DFT results

We ran PBE+D3(BJ) on IrPtO4 (P-3m1) (+1.6% biaxial strain in the (0001) plane) and found that its length of lattice vector a is 3.195 Å, its c-axis lattice parameter is 8.212 Å, its mass per unit volume is 10.32 g/cm3, its mean nearest-neighbour distance is 2.047 Å, its shortest O–neighbor distance in the first coordination shell is 2.037 Å and its maximum distance from O to its first-shell neighbors is 2.056 Å.

We ran DFT (PBEsol) on CdBe3S2Te2 (Cmm2) and found that its calculated band gap Eg is 1.08 eV.

We ran HSEsol on a sheet of BiSbTe3 (+1.6% biaxial strain in its plane) and found that its calculated band gap Eg is 0.98 eV.

When WMo (Cmme) is calculated with EAM (force field), the atomic volume is 15.8 Å³/atom.

We ran DFT-LDA on InBNSb (Cm) and found that its atomic volume is 17.5 Å³/atom.

We ran PET-OMat-S (machine-learned potential) on Zr₂CN (P4/mmm) (at the lattice parameters of Ti₂CN) and found that its wavenumber of the lowest-lying optical phonon at the Brillouin zone centre (negative if imaginary) is 256.7 cm-1.

We ran DFT (r2SCAN) on NaCl-type indium(II) telluride (at p = 1 GPa) and found that its length of lattice vector a is 6.188 Å, its mass per unit volume is 6.795 g/cm3, its mean nearest-neighbour distance is 3.094 Å, its shortest Te–neighbor distance in the first coordination shell is 3.094 Å, its maximum distance from Te to its first-shell neighbors is 3.094 Å and its volumetric strain is -2.084 %. As measured, InTe (Fm-3m) at ambient pressure has a = 6.177 Å (298 K). As measured, InTe (tetragonal, I4/mcm) at ambient pressure has a density of 6.29 g/cm³.

When antifluorite dipotassium telluride is calculated with DFT (PBE), the static dielectric constant is 6.3.

We ran hybrid DFT (HSE06) on PbBiO₂Cl (Cmcm) (strained +4.5% in shear between [010] and [001]) and found that its calculated min. direct gap is 3.107 eV. In the lab, PbBiO2Cl (Cmcm) shows an optical gap of 2.45 eV (at an unstated temperature, by diffuse reflectance, on a powder).

We ran revPBE on AgInPCl (P3m1) (biaxially strained by +4.5% in the (101̄0) plane, cell otherwise fixed) and found that its calculated band gap Eg is 0.50 eV.

When hcp elemental tin (P6₃/mmc) (at p = 1.5 GPa) is calculated with DFT-LDA (remark: doubtful), the mean magnitude of the group velocity on the Fermi surface is 12.43 10⁵ m/s.

When HfZrNb₂O₈ (Pmm2) is calculated with SevenNet-l3i5 (machine-learned potential), the atomic volume is 10.9 Å³/atom.

When Ba3ZrTi2O9 (P4/mmm) (+3% shear strain between [110] and [001]) is calculated with DFT (r2SCAN), the calculated band gap Eg is 2.16 eV.

When BaAg₂SnSe₄ (I222) (+3% [001] uniaxial strain) is calculated with DFT-LDA (remark: doubtful: the gap is so narrow that the bands may be crossed or inverted), the calculated min. direct gap is 0.315 eV.

When MgZnO₂ (R3̄m) (under uniaxial strain of +3% in the [112̄0] direction, other dimensions fixed) is calculated with DFT (r2SCAN), the elastic strain energy is 8.193 meV per atom and the uniaxial stress (+ tensile, − compressive) is 8.913 GPa.

When GaLuO3 (R-3) is calculated with DFT (PBEsol), the GH is 66.65 GPa, the modulus of elasticity (Hill average) is 178.4 GPa, the C11 is 304.4 GPa, the C12 is 165.0 GPa, the C13 is 116.7 GPa and the C33 is 264.6 GPa.